Computed values

DFT-PBE run on CdZnSeS (space group Pmm2, #25), -3% biaxial strain in the (001) plane finished: V/N = 24 Å³/atom
PBEsol+D3(BJ) run on Lu₂CdS₄ thiospinel finished: V/N = 23 Å³/atom; vs measured: volume = 23.41 Å³/atom (diffraction)
DFT-PBEsol run on SrPt₂As₂ (strontium platinum arsenide) (space group P4/nmm, #129), +3% biaxial strain in the (001) plane finished: V/N = 20 Å³/atom
DFT-PBE run on AgInTe2 (space group R3m) finished: V/N = 35 Å³/atom; vs measured: AgInTe2 (I-42d): volume = 33.02 Å³/atom (diffraction)
PBE+U run on EuSc₂PtSi₃ (europium scandium platinum silicide) (space group Pnma, #62) finished: V/N = 19 Å³/atom
PW91 run on Te (space group C2/m, #12) finished: V/N = 33 Å³/atom; vs measured: Te (P3121): volume = 34.00 Å³/atom (diffraction)
DFT-PBEsol run on Na₆LiAuS₄ (sodium lithium gold sulfide) (space group C2/m, #12) finished: V/N = 23 Å³/atom
PET-OMAD-S (machine-learned potential) run on Li₂TaNbO₆ (lithium tantalum niobium oxide) (space group R3, #146), +2.4% biaxial strain in the (0001) plane finished: V/N = 11 Å³/atom
DFT-PBEsol run on intermetallic ZrNi₄Zn (space group F4̄3m, #216), -0.8% biaxial strain in the (110) plane finished: V/N = 12 Å³/atom
SevenNet-l3i5 (machine-learned potential) run on Pb (space group Im3̄m, #229) finished: V/N = 32 Å³/atom; vs measured: Pb (Fm-3m): volume = 30.33 Å³/atom (diffraction)
rigid-ion Morse (force field) run on GeSi3O8 (space group R3m) finished: V/N = 18 Å³/atom
DFT-PBEsol run on CaZrTa₂O₈ (calcium zirconium tantalum oxide) (space group C2, #5), -1% biaxial strain in the (100) plane finished: V/N = 11 Å³/atom
DFT-PBE run on In2AlP2As (space group Imm2), -2% uniaxial strain along [010] finished: V/N = 25 Å³/atom
MACE-MPA-0 (machine-learned potential) run on zinc-blende InSb (space group F-43m) finished: V/N = 36 Å³/atom; vs measured: volume = 33.98 Å³/atom (diffraction)
WC run on GaN (gallium nitride) finished: V/N = 12 Å³/atom; vs measured: volume = 11.52 Å³/atom (diffraction)
PBE+D3(BJ) run on Li₂Ca₂Mg₂O₅ (lithium calcium magnesium oxide) (space group P3̄m1, #164) finished: V/N = 11 Å³/atom
rigid-ion Morse (force field) run on ordered Ge₀.₅Si₀.₅O₂ (space group P6₃, #173) (remark: doubtful) finished: V/N = 19 Å³/atom
DFT-PBE run on InTiCN (space group P4/mmm, #123) finished: V/N = 12 Å³/atom
DFT-PBEsol run on LiCu2 (space group P6/mmm) finished: V/N = 12 Å³/atom
DFT-PBEsol run on WNbCSi (space group R3m, #160) finished: V/N = 13 Å³/atom
DFT-PBEsol run on PdRuSi (palladium ruthenium silicide) (space group P6̄2m, #189) finished: V/N = 14 Å³/atom
MACE-MPA-0 (machine-learned potential) run on Zr5VN6 (space group C2/m) finished: V/N = 12 Å³/atom
DFT-PBEsol run on BiRuAl₂Se₆ (bismuth ruthenium aluminum selenide) (space group R3, #146), at 5 GPa finished: V/N = 21 Å³/atom
CHGNet 0.3.0+D3(BJ) (machine-learned potential) run on β-Sn3N4 (space group P63/m) finished: V/N = 17 Å³/atom
DFT-PBEsol run on HfSiO₄ (space group C2, #5), at 4 GPa finished: V/N = 14 Å³/atom; vs measured: HfSiO4 (I41/amd) at ambient pressure: volume = 10.73 Å³/atom (diffraction)
DFT-PBE run on InAlN2 (space group P3m1) finished: V/N = 13 Å³/atom
PET-OMAD-S+D3(BJ) (machine-learned potential) run on Mg2Zn5O7 (space group R3m), at 4 GPa finished: V/N = 11 Å³/atom
DFT-PBE run on YMn2O4 (space group R-3m) finished: V/N = 13 Å³/atom
DFT-PBEsol run on ordered In₀.₅Ga₀.₅Te (space group I4/mcm, #140), +0.8% uniaxial strain along [001] finished: V/N = 29 Å³/atom
DFT-r2SCAN run on Pb₂ZrTiO₆ (lead zirconium titanium oxide) (space group Pmm2, #25), at 5 GPa finished: V/N = 13 Å³/atom
DFT (LDA) run on Ge2SiC (space group P3m1) finished: V/N = 16 Å³/atom
DFT (LDA) run on Cs2YAsSe (space group P-6m2), +2% biaxial strain in the (0001) plane finished: V/N = 40 Å³/atom